mu-Ni6Ta7 was studied in r2SCAN, where its D_calc equals 14.54 g/cc, its decomposition energy (negative if stable) equals 13 meV per atom, its cohesive energy equals 6.66 eV per atom and its DOS at EF equals 0.95 per eV per atom.
Ca2Er3Te6 (No. 12) was studied in isotropic Eliashberg theory in r2SCAN, where its superconducting transition temperature from isotropic Eliashberg theory equals 0.0 K.
Within r2SCAN, CHf2S MAX phase is found to have a shear modulus of 132 GPa and a modulus of elasticity of 320 GPa.
Experimentally, Ba2NdO6Sb (Fm-3m) has a volume of 15.59 Å³/atom (diffraction). Within r2SCAN+rVV10, Ba2NdO6Sb (No. 148) is found to have a volume per atom of 15.7 A^3/atom.
a (010)-oriented Cd2RhSr surface (No. 63) was studied in r2SCAN, where its work function Φ equals 2.38 eV.
Within r2SCAN+U with independent particles and r2SCAN+U's gap, at 589 nm, NiAs2O4 (P42/mbc) is found to have a birefringence Δn at 589 nm for a photon energy below the direct gap of 0.108 and a refractive index at 589 nm (for photon energies below the direct gap) of 2.16.
Within Meep, on r2SCAN, CuMg4Y (No. 65) is found to have a wire-grid PER at 193 nm of 1.0 dB and a WGP transmittance at 193 nm of 19 %.
Ni3RuSi2 (No. 11) (spin-orbit: if heavy) was studied in r2SCAN with the coupling to phonons, where its Sommerfeld constant from r2SCAN with any spin-orbit coupling correction included equals 12.93 mJ/(mol K²).
As measured, MgAl2O4 (Fd-3m) has a volume of 9.87 Å³/atom (diffraction). magnesium aluminium oxide (MgAl2O4) (No. 11) was studied in r2SCAN, where its volume per atom equals 9.4 A^3/atom.
Experimentally, Be13Ca (Fm-3c) has a density of 1.904 g/cm³ (X-ray density). Be13Ca (No. 226) was studied in r2SCAN, where its D_calc equals 1.94 g/cc, its decomposition energy (negative if stable) equals -71 meV per atom, its cohesive energy equals 3.78 eV per atom and its DOS at EF equals 0.10 per eV per atom.
silicon(II) sulfide (SiS) (No. 36) was studied in r2SCAN+rVV10, where its volume per atom equals 22.1 A^3/atom.
Within Meep, on PBEsol, Ti2Bi (I4/mmm) (gap: HSE06, wavelength: 248, period: 100, width: 30, height: 150) is found to have a wire-grid PER at 248 nm of 32.2 dB and a WGP transmittance at 248 nm of 48 %.
GaOTi3 (No. 63) was studied in anisotropic Eliashberg theory in r2SCAN, where its anisotropic Eliashberg Tc (r2SCAN, with any spin-orbit correction) equals 3.2 K.
a (131)-oriented Cd3Dy2Ni2 surface (No. 65) (spin polarisation off) was studied in r2SCAN, where its work function Φ equals 3.58 eV.
Within r2SCAN+rVV10, HgReTi2 (No. 123) is found to have a K0 of 169 GPa.
Within r2SCAN, a (010)-oriented CSc3Zn surface (No. 74) is found to have a γ_surf of 1.31 J m⁻².
CdMgSSe (No. 156) was studied in strained cells' levels (r2SCAN, without spin-orbit coupling), where its deformation potential E_def of the valence band equals 2.1 eV.
Experiment gives Cu2CdGeS4 (Pmn21) a density of 4.6067 g/cm³ (orthorhombic, X-ray density). Within r2SCAN+rVV10, wurtzite-stannite copper cadmium germanium sulfide (No. 31) is found to have a D_calc of 4.68 g/cc, a decomposition energy (negative if stable) of -4 meV per atom and a cohesive energy of 3.76 eV per atom.
Within r2SCAN, Hg8In (No. 12) is found to have a hyperbolic window width ΔE of 0.00 eV, a C*ab of 5, a CIELAB L* of 86, an a* of -1, a CIELAB yellow-blue coordinate b* of -5 and a minimum plasma energy over polarizations of 6.28 eV.
Within r2SCAN, the (31-1) surface of SrAl4O7 (C2/c) is found to have a γ_surf of 1.34 J m⁻².
Sc3Tl2Zn (No. 123) was studied in r2SCAN, where its K0 equals 75 GPa.
Within r2SCAN+rVV10, chalcopyrite MgP2Sn is found to have a magnetic moment of 0.00 Bohr magnetons per atom.
BiMnAlO5 (Pbam) (gap: HSE06, wavelength: 589, thickness: 500) was studied in r2SCAN+U, where its computed Kane parameter Ep for the transition across the lowest direct bandgap equals 0.01 eV.
K2NiF4-type calcium orthosilicate was studied in Boltzmann equation in the hybrid HSE06, where its wave-like tunneling fraction of κL at 300 K from the Boltzmann transport equation with HSE06 equals 3.07 %, its highest-to-lowest directional ratio of lattice thermal conductivity κl at 300 K obtained by solving the BTE with HSE06 equals 1.37, its HSE06-BTE phonon thermal conductivity at 300 K, minimised over all directions equals 12.28 W/(m K), its HSE06 average phonon linewidth-to-frequency ratio at 300 K equals 1.7 % and its mean phonon thermal conductivity at 300 K from Boltzmann transport with the HSE06 hybrid functional equals 15.33 W/(m K).
Within linear response in r2SCAN, Hf4N8Zr3 (No. 12) is found to have a λe-ph of 0.54.
Within r2SCANh, Ti3GeO8 (P2/m) is found to have a computed direct band gap of 2.92 eV, a computed band-gap energy (incl. SOC) of 2.92 eV, a D_calc of 4.74 g/cc and a decomposition energy (negative if stable) of 17 meV per atom.
In experiments on BiFeO3 (R3c), the static permittivity is 100 (approximate value, epsilon33). rhombohedral bismuth iron oxide was studied in HSE06, where its low-frequency dielectric constant equals 37.4.
Mn5Ga2Si (Cmcm) was studied in r2SCAN, where its D_calc equals 6.53 g/cc, its decomposition energy (negative if stable) equals 29 meV per atom, its cohesive energy equals 3.54 eV per atom and its DOS at EF equals 0.47 per eV per atom.
Ca3Hg (No. 62) was studied in r2SCAN, where its D_calc equals 3.79 g/cc, its decomposition energy (negative if stable) equals -11 meV per atom, its cohesive energy equals 2.03 eV per atom and its DOS at EF equals 0.48 per eV per atom.
In the lab, LiPF6 (R-3) shows a density of 2.84 g/cm³. lithium hexafluorophosphate (LiPF6) (No. 148) was studied in r2SCAN+rVV10, where its D_calc equals 3.09 g/cc, its decomposition energy (negative if stable) equals -80 meV per atom and its cohesive energy equals 4.31 eV per atom.
The (100) surface of fcc Ca (Fm-3m) was studied in r2SCAN, where its γ_surf equals 0.49 J m⁻².
InAsS4 (P2/m) was studied in r2SCAN+rVV10, where its formation energy equals -0.19 eV per atom.